First-principles data

FeNi (space group Pmma); WC; net magnetic moment μ: 1.61 Bohr magnetons per atom; vs lab value: FeNi (alloy, Fm-3m): saturation moment per atom 1.64 μB (magnetic induction)
TaV3O8 (space group R-3); TM; net magnetic moment μ: 0.33 Bohr magnetons per atom
tetragonal Pd9Ni2Au (space group P4/mmm); DFT (LDA); net magnetic moment μ: 0.25 Bohr magnetons per atom
PbVS3 (space group Cmc21), spins ferromagnetic; DFT (PBEsol); net magnetic moment μ: 0.20 Bohr magnetons per atom